DFT results

Calculations on α-SeO2 (uniaxially strained by -3.6% along [100]) with r2SCAN+D3(BJ) yield a c of 5.072 angstrom, a density ρ of 4.291 g/cm^3, a ⟨d_NN⟩ of 1.694 angstrom, a minimum first-shell coordination distance d_min of O of 1.637 angstrom, a longest O–neighbour distance in the first coordination sphere of 1.810 angstrom and a ⟨ε_⊥⟩ of 1.178 %. Measurements on unstrained SeO2 (downeyite, P42/mbc) find a density of 4.161 g/cm³ (X-ray). Measurements on unstrained SeO2 (tetragonal, P42/mbc) find a = 8.37, c = 5.062 Å. Calculations on Hf5C4O (space group R-3m) (uniaxially strained by -1% along [11-20]) with r²SCAN yield a c of 40.02 angstrom, a density ρ of 12.87 g/cm^3, a ⟨d_NN⟩ of 2.263 angstrom, a minimum first-shell coordination distance d_min of Hf of 2.207 angstrom, a longest Hf–neighbour distance in the first coordination sphere of 2.387 angstrom and a ⟨ε_⊥⟩ of 0.208 %. Calculations on Rb2TeO2F4 (space group I4/m) (-1.5% uniaxial strain along [100]) with HSE06 yield a c of 10.04 angstrom, a density ρ of 3.766 g/cm^3, a ⟨d_NN⟩ of 2.123 angstrom, a minimum first-shell coordination distance d_min of Te of 1.801 angstrom, a longest Te–neighbour distance in the first coordination sphere of 1.935 angstrom and a ⟨ε_⊥⟩ of 0.444 %. Calculations on BiCrF6 (space group R-3) with HSE06 yield a c of 14.47 angstrom, a density ρ of 4.716 g/cm^3 and a ⟨d_NN⟩ of 1.958 angstrom. With r²SCAN, we obtain for YbFe2Ge2 (space group I4/mmm) (alternating spin-up and spin-down (001) planes) (remark: doubtful) a c of 10.97 angstrom. Experimentally, YbFe2Ge2 (I4/mmm) has a = 3.936, c = 10.455 Å (powder XRD). With HSE06, we obtain for ordered Si0.3Ge0.7 (space group I-4m2) (uniaxially strained by +0.8% along [100]) a c of 27.86 angstrom, a density ρ of 4.470 g/cm^3, a ⟨d_NN⟩ of 2.419 angstrom, a minimum first-shell coordination distance d_min of Si of 2.380 angstrom, a longest Si–neighbour distance in the first coordination sphere of 2.417 angstrom and a ⟨ε_⊥⟩ of -0.155 %. With r2SCAN+rVV10, we obtain for ZrTa2SnSe8 (space group P2/m) (uniaxially strained by +2% along [010]) (remark: doubtful: two programs disagree under rev-vdW-DF2) a c of 9.069 angstrom and a ⟨ε_⊥⟩ of -0.089 %. With HSE06, we obtain for ordered Sr2Zn0.5Cd0.5Si2OS6 (space group P-4) (uniaxially strained by +2% along [100]) a c of 6.189 angstrom, a density ρ of 3.135 g/cm^3, a ⟨d_NN⟩ of 2.182 angstrom, a minimum first-shell coordination distance d_min of Si of 1.672 angstrom, a longest Si–neighbour distance in the first coordination sphere of 1.674 angstrom and a ⟨ε_⊥⟩ of -0.540 %. Calculations on Mg3La3NiPd2 (space group P-62m) (+2% equibiaxial strain in (10-10)) with r²SCAN yield a c of 4.215 angstrom, a density ρ of 5.883 g/cm^3, a ⟨d_NN⟩ of 2.909 angstrom, a minimum first-shell coordination distance d_min of La of 3.067 angstrom, a longest La–neighbour distance in the first coordination sphere of 3.492 angstrom and a perpendicular strain ε_⊥ along the (10-10) normal of -2.437 %. Calculations on PbSnO3 (space group R-3) (uniaxially strained by +4.5% along [1-100]) with r²SCAN yield a c of 19.28 angstrom, a density ρ of 7.295 g/cm^3, a ⟨d_NN⟩ of 2.109 angstrom, a minimum first-shell coordination distance d_min of Pb of 2.272 angstrom, a longest Pb–neighbour distance in the first coordination sphere of 2.303 angstrom and a ⟨ε_⊥⟩ of -2.623 %. Experiment gives unstrained PbSnO3 (phase not stated) a density of 8.1 g/cm³. Calculations on ordered K0.5Na0.5Sr0.5Ca0.5I3 (space group R3) (uniaxially strained by +2% along [11-20]) with PBEsol yield a c of 21.44 angstrom, a density ρ of 3.711 g/cm^3, a ⟨d_NN⟩ of 3.166 angstrom, a minimum first-shell coordination distance d_min of K of 3.393 angstrom, a longest K–neighbour distance in the first coordination sphere of 3.595 angstrom and a ⟨ε_⊥⟩ of -0.768 %. Calculations on α-cristobalite GeO2 (space group P41212) (+2.4% biaxial strain in the (100) plane) with HSE06 yield a c of 7.391 angstrom, a density ρ of 3.547 g/cm^3, a ⟨d_NN⟩ of 1.735 angstrom, a minimum first-shell coordination distance d_min of Ge of 1.734 angstrom, a longest Ge–neighbour distance in the first coordination sphere of 1.739 angstrom and a perpendicular strain ε_⊥ along the (100) normal of -0.332 %. Experimentally, unstrained GeO2 (phase not stated) has a density of 4.25 g/cm³. Experimentally, unstrained GeO2 (α-cristobalite type, P41212) has a = 4.99, c = 7.06 Å. With r²SCAN, we obtain for BaCa2NP (space group P4/mmm) (at 1.5 GPa) (remark: doubtful) a c of 5.285 angstrom. Calculations on Pb3Ge2Sn (space group I-4m2) (-2.25% biaxial strain in the (001) plane) with r²SCAN (remark: doubtful) yield a c of 20.52 angstrom. With PBEsol, we obtain for LiCuPb2Cl6 (space group R3) (remark: doubtful) a c of 18.67 angstrom and a ⟨d⟩ from the Cu site to its 6 NNs of 3.010 angstrom. With r²SCAN, we obtain for TiNb4C4 (space group I4/m) (-2% uniaxial strain along [110]) a c of 4.502 angstrom, a density ρ of 7.115 g/cm^3, a ⟨d_NN⟩ of 2.086 angstrom, a minimum first-shell coordination distance d_min of C of 2.068 angstrom, a longest C–neighbour distance in the first coordination sphere of 2.310 angstrom and a ⟨ε_⊥⟩ of 0.403 %. Calculations on Sr2Sc2O5 (space group P4/mmm) (-0.75% equibiaxial strain in (100)) with HSE06 yield a c of 7.793 angstrom, a density ρ of 4.449 g/cm^3, a ⟨d_NN⟩ of 2.171 angstrom, a minimum first-shell coordination distance d_min of Sc of 1.945 angstrom, a longest Sc–neighbour distance in the first coordination sphere of 2.070 angstrom and a perpendicular strain ε_⊥ along the (100) normal of 0.927 %. With HSE06+D3, we obtain for C4Cl3CoO4Si (space group R3) (uniaxially strained by +0.75% along [11-20]) a c of 8.971 angstrom, a density ρ of 1.949 g/cm^3, a ⟨d_NN⟩ of 1.469 angstrom, a minimum first-shell coordination distance d_min of O of 1.135 angstrom, a longest O–neighbour distance in the first coordination sphere of 1.142 angstrom and a ⟨ε_⊥⟩ of -0.298 %. With PBEsol, we obtain for Rh2Ni3 (space group I4/mmm) (remark: doubtful) a c of 17.32 angstrom. With r²SCAN, we obtain for D023 MnPd3 (-2% equibiaxial strain in (100)) a c of 15.29 angstrom, a density ρ of 10.52 g/cm^3, a ⟨d_NN⟩ of 2.705 angstrom, a minimum first-shell coordination distance d_min of Mn of 2.695 angstrom, a longest Mn–neighbour distance in the first coordination sphere of 2.801 angstrom and a perpendicular strain ε_⊥ along the (100) normal of 2.749 %. Experiment gives unstrained MnPd3 (I4/mmm) a = 3.913, c = 15.496 Å (diffraction). Calculations on NaAu3ZrTe4 (space group P-42m) (-3.6% equibiaxial strain in (100)) with HSE06 yield a c of 6.851 angstrom, a density ρ of 7.562 g/cm^3, a ⟨d_NN⟩ of 2.767 angstrom, a minimum first-shell coordination distance d_min of Zr of 2.803 angstrom, a longest Zr–neighbour distance in the first coordination sphere of 3.239 angstrom and a perpendicular strain ε_⊥ along the (100) normal of 3.829 %. With r²SCAN, we obtain for LiLuCl4 (space group I41/a) (+1.2% equibiaxial strain in (100)) a c of 13.10 angstrom, a density ρ of 4.080 g/cm^3, a ⟨d_NN⟩ of 2.419 angstrom, a minimum first-shell coordination distance d_min of Li of 2.370 angstrom, a longest Li–neighbour distance in the first coordination sphere of 2.372 angstrom and a perpendicular strain ε_⊥ along the (100) normal of -1.401 %. Calculations on 6H-ZnS (space group P63mc) (-1% equibiaxial strain in (10-10)) with HSE06 yield a c of 18.61 angstrom, a density ρ of 4.109 g/cm^3, a ⟨d_NN⟩ of 2.336 angstrom, a minimum first-shell coordination distance d_min of S of 2.335 angstrom, a longest S–neighbour distance in the first coordination sphere of 2.345 angstrom and a perpendicular strain ε_⊥ along the (10-10) normal of 0.819 %. In the lab, unstrained ZnS (6H, P63mc) shows a = 3.82, c = 18.71 Å and a density of 4.099 g/cm³. Calculations on Ga5H9 (space group I4mm) (at p = 2 GPa) with HSE06+D3 (remark: doubtful: two programs disagree under rev-vdW-DF2) yield a c of 5.692 angstrom.